GGA-PBE run on hafnium germanate (space group #119), at the lattice parameters of HfTiO₄ finished: bulk modulus = 151 GPa; vs experimental value: unstrained HfGeO4 (I41/a): bulk modulus 242 GPa
GGA-PBEsol run on MgZnSe₂ (space group #31) finished: bulk modulus = 56 GPa
GGA-PBE run on calcium boride (space group #221), at the lattice parameters of YB₆ finished: bulk modulus = 170 GPa; vs experimental value: unstrained CaB6 (Pm-3m): bulk modulus 170 GPa (powder, synchrotron XRD in a diamond anvil cell at room temperature)
optB88-vdW run on α-plumbous oxide finished: bulk modulus = 29 GPa; vs experimental value: bulk modulus 23.1 GPa (powder, high-pressure X-ray diffraction)
PET-OMAD-S (machine-learned potential) run on Cd₂ZnS₃ (space group #156), at the lattice parameters of Cd₂ZnSe₃ finished: bulk modulus = 34 GPa
PBE+D3(BJ) run on CuGaBr₄ (space group #10) finished: bulk modulus = 24 GPa
EAM (force field) run on Pd₃AuCu₄ (space group #25) finished: bulk modulus = 144 GPa
r²SCAN run on body-centered cubic molybdenum finished: bulk modulus = 272 GPa; vs experimental value: bulk modulus 261 GPa (fiber)
PET-MAD-S 1.6 (machine-learned potential) run on WTiO₄ (space group #65) finished: bulk modulus = 241 GPa
PET-MAD-S 1.6 (machine-learned potential) run on TiRu2In (space group P4/mmm) finished: bulk modulus = 172 GPa
PET-OMAD-S (machine-learned potential) run on Zr2CuSe4 (space group Fd-3m) finished: bulk modulus = 82 GPa
PET-OMat-S (machine-learned potential) run on Zn₈SSe₄Te₃ (space group #156) finished: bulk modulus = 50 GPa
SevenNet-l3i5 (machine-learned potential) run on SrCaCu₂S₄ (space group #123) finished: bulk modulus = 63 GPa
PET-OMat-S (machine-learned potential) run on Hg6SSe5 (space group P3m1) finished: bulk modulus = 42 GPa
GGA-PBE run on InAl3O6 (space group R3), on the lattice of GaAl3O6 finished: bulk modulus = 265 GPa
PET-MAD-S 1.6 (machine-learned potential) run on NaAgClI (space group #123) finished: bulk modulus = 30 GPa
PET-MAD-S 1.6 (machine-learned potential) run on PbSi5C6 (space group P3m1) finished: bulk modulus = 185 GPa
MACE-MPA-0 (machine-learned potential) run on Zn₄ZrBi₂As₂ (space group #123) finished: bulk modulus = 50 GPa
PET-OMat-S (machine-learned potential) run on PtAuPd₂Zn₄ (space group #47) finished: bulk modulus = 141 GPa
GGA-PBE run on Ta₂S₅ (space group #59) (remark: doubtful: it relaxed to a cell whose proportions differ from the given one's by over 8%) finished: bulk modulus = 13 GPa
PET-OMAD-S (machine-learned potential) run on titanium(IV) carbide (space group #225), at the lattice parameters of TiN finished: bulk modulus = 259 GPa; vs experimental value: unstrained TiC (rock-salt, Fm-3m): bulk modulus 242 GPa
SevenNet-0 (machine-learned potential) run on rutile niobium(IV) oxide finished: bulk modulus = 221 GPa; vs experimental value: NbO2 (distorted rutile (alpha), I41/a): bulk modulus 236 GPa (single crystal, ultrasonic measurements)
GGA-PBEsol run on bcc elemental iron, relaxed from Fmmm (remark: doubtful) finished: bulk modulus = 218 GPa; vs experimental value: bulk modulus 172 GPa (polycrystal, 298 K)
EAM (force field) run on PtCu₂Al₂ (space group #160) (remark: doubtful: it relaxed to a cell whose proportions differ from the given one's by over 8%) finished: bulk modulus = 119 GPa
MACE-MPA-0 (machine-learned potential) run on Na3Ag3O2I2 (space group P-4m2) finished: bulk modulus = 42 GPa
SevenNet-l3i5 (machine-learned potential) run on AgMg2GaS4 (space group Pmn21) finished: bulk modulus = 56 GPa
SevenNet-0 (machine-learned potential) run on Sn₃Ge₃Si₄ (space group #44) finished: bulk modulus = 57 GPa
PET-OMat-S (machine-learned potential) run on CaEuAl₈ (space group #65) finished: bulk modulus = 57 GPa
PET-OMat-S (machine-learned potential) run on La₂MnSnO₆ (space group #12) finished: bulk modulus = 126 GPa
GGA-PBEsol run on InGaAlP3 (space group P3m1), on the lattice of InGaAlAs3 finished: bulk modulus = 45 GPa
PET-MAD-S 1.6 (machine-learned potential) run on PbGe₁₁ (space group #156) finished: bulk modulus = 55 GPa
MACE-MPA-0+D3(BJ) (machine-learned potential) run on SnSi₂S₆ (space group #5) finished: bulk modulus = 33 GPa